First-principles data

crystal, symmetry, system, theory, remark, result, expt.
CuAuAg6In4, Cm, -, PET-OMat-S (machine-learned potential), -, formation energy -0.04 eV/atom, -
BaSrHf2O6, "Fm-3m, No. 225", -, PBE, -, formation energy -3.30 eV/atom, -
Ni2AgCu3, "Pm, No. 6", -, LDA, -, formation energy 0.09 eV/atom, -
Au3Pd, "Pmmn, No. 59", -, PBE, -, density 16.78 g/cm³; mean distance to the nearest neighbour 2.857 Å; lattice constant a 4.815 Å; lattice constant b 5.770 Å; lattice constant c 4.969 Å; mean distance from the Pd site to its 12 nearest neighbours 2.899 Å, -
Sc2GaN3, "P-3m1, No. 164", -, rev-vdW-DF2, -, mean electron effective mass 0.40 m_e, -
Pb2TiSnO6, P4/mmm, P4/mmm order with 67% unlike pairs, optB88-vdW, -, energy relative to the Fm-3m order 12.15 meV/atom, -
Al4P2AsSb, Pmm2, -, PBEsol, -, formation energy -0.38 eV/atom, -
La2NiO4, I4/mmm, -, PBEsol, -, density of states within about 0.2 eV of the Fermi level 0.258 states/eV per atom; spin polarisation near the Fermi level -57.31 %; largest spin moment on one atom 0.366 μB, "La2NiO4 (phase not stated): ordered moment 1.68 μB (for Ni, neutron diffraction)"
gallium bismide, "Pm-3m, No. 221", -, PET-MAD-S 1.6 (machine-learned potential), -, volume 25.3 Å³/atom, -
Sr2HfZrO6, "P21/c, No. 14", "biaxially strained by +2.4% in the (001) plane, cell otherwise fixed", PBE, -, "energy relative to the unstrained cell 16.31 meV/atom; mean in-plane stress, positive in tension 7.675 GPa", -
hexagonal diplatinum silicide, -, -, r2SCAN+rVV10, -, volume 14.5 Å³/atom, Pt2Si (I4/mmm): volume 15.49 Å³/atom (diffraction)
TiMoC2, "R-3m, No. 166", -, PBE, -, density of states within about 0.2 eV of the Fermi level 0.340 states/eV per atom; mean Fermi velocity 5.118 10⁵ m/s, -
ScGaO3, "C2/m, No. 12", -, MACE-MPA-0 (machine-learned potential), without LO-TO splitting, highest zone-center phonon frequency 670 cm-1, -
ordered GaSb0.25As0.75, "P-43m, No. 215", using the In4SbAs3 cell parameters, rSCAN, -, theoretical band gap 0.00 eV, "GaSb0.25As0.75 (alloy, F-43m): band gap 1.08 eV (film, 300 K, photoemission)"
Sr2HfSnO6, "I4/m, No. 87", -1.5% (001) biaxial strain, PBEsol, -, lattice constant a 5.613 Å; lattice constant c 8.299 Å; density 7.221 g/cm³; mean distance to the nearest neighbour 2.150 Å; shortest distance from Hf to its first shell of neighbours 2.038 Å; longest distance from Hf to its first shell of neighbours 2.068 Å, -
alpha-quartz silicon(IV) oxide, "P3221, No. 154", -, PBE+D3, -, theoretical band gap 5.78 eV, "band gap 9.0 eV (quartz, approximate)"
HfZr2TiO8, "P-42m, No. 111", under an applied pressure of 10 GPa, r2SCAN0, -, theoretical smallest direct gap 6.313 eV, -
Fe3Co3Zn2C2, P4mm, +1% biaxial strain in the (001) plane, PBEsol, -, strain normal to the (001) plane -0.483 %, -
GaB12C2, "R-3m, No. 166", -, PBEsol, -, lattice constant a 5.629 Å; lattice constant c 12.78 Å; density 3.174 g/cm³; mean distance to the nearest neighbour 1.685 Å, -
Au4N3Br2Cl, "C2, No. 5", -1.5% uniaxial strain parallel to [100], r2SCAN, -, "energy relative to the unstrained cell 0.750 meV/atom; uniaxial stress, positive in tension -0.760 GPa", -
tetragonal silver monoiodide, "P4/nmm, No. 129", -, PBE+D3(BJ), without LO-TO splitting, highest zone-center phonon frequency 122 cm-1, "AgI (P63mc): highest zone-centre phonon 112 cm⁻¹ (nanostructure, Raman scattering)"
Ba2SnTiO6, "P4/mmm, No. 123", using the Pb2SnTiO6 cell parameters, PBE0, -, theoretical smallest direct gap 4.254 eV, -
MgCdZn2O4, "Amm2, No. 38", +2.4% (001) biaxial strain, PBE, -, "hole mass (harmonic mean over directions) 0.508 m_e; energy relative to the unstrained cell 8.125 meV/atom; mean in-plane stress, positive in tension 3.929 GPa", -
MoRu3, "Imm2, No. 44", -0.75% uniaxial strain parallel to [001], PET-OMat-S (machine-learned potential), -, volume 14.2 Å³/atom, -